Computed values

## TaNb2Ru (F-43m)
HSEsol results
density of states within about 0.2 eV of the Fermi level: 0.541 states/eV per atom
mean Fermi velocity: 5.404 10⁵ m/s

## hcp argon (P63/mmc), at 4 GPa
PBEsol+D3(BJ) results
calculated smallest direct gap: 9.155 eV
experiment: Ar (Fm-3m) at ambient pressure: optical gap 12.06 eV (n=1 exciton in vacuum-ultraviolet absorption)

## Cd1 S1 Se5 Zn5 (Cm), +3.6% shear deformation between [001] and [010]
Stillinger-Weber (force field) results
energy relative to the unstrained cell: 2.905 meV/atom
shear stress: 1.117 GPa

## CsAcTeSe (R3m)
LAK results
volume: 44 Å³/atom